Calculations on InGa3N4 (P3m1) with mBJ yield a conduction-band effective mass of 0.21 mₑ.

Calculations on trigonal titanium oxide (TiO2) (P3121, #152) with LDA+U yield an average volume per atom of 20.2 A^3/atom. Experimentally, TiO2 (P42/mnm) has a volume of 10.39 Å³/atom (diffraction).

Calculations on orthorhombic ordered Ta0.5Nb0.5P (Imm2, #44) (uniaxially strained by +1% along [100]) with MACE-MPA-0 (machine-learned potential) yield an average volume per atom of 15.6 A^3/atom.

With PET-OMAD-S+D3(BJ) (machine-learned potential), we obtain for Janus SnSSe (P3m1) (-0.5% biaxial strain in the (0001) plane) an E_strained − E_unstrained of 0.438 meV atom⁻¹ and an average in-plane stress (σxx + σyy)/2 (tensile > 0) of -0.602 GPa.

Calculations on MnHgSSe (P3m1) with DFT-PBE yield a magnetic moment of 1.25 μB/atom.

With DFT-PBE, we obtain for monoclinic indium gallium aluminum phosphide (In3Ga4AlP8) (Pm, #6) a lattice parameter a of 6.961 Å, a unit-cell parameter b of 4.007 Å, a c-axis lattice parameter of 13.30 Å, a D_calc of 4.081 g/cm³, a mean NN distance of 2.414 Å and a conventional unit-cell parameter β of 99.90 degrees.

With SevenNet-l3i5 (machine-learned potential), we obtain for trigonal barium hafnium titanium selenide (Ba2HfTiSe6) (P-3m1, #164) a c11 of 56.35 GPa, a c12 of 31.05 GPa, a c13 of 17.18 GPa, a c33 of 60.93 GPa and a c44 of -8.03 GPa.

Calculations on monoclinic tungsten tantalum silicide (W2TaSi6) (C2/m, #12) with DFT-PBE yield a density of electronic states g(E) within roughly 0.2 eV on either side of the Fermi level of 0.248 states/eV per atom.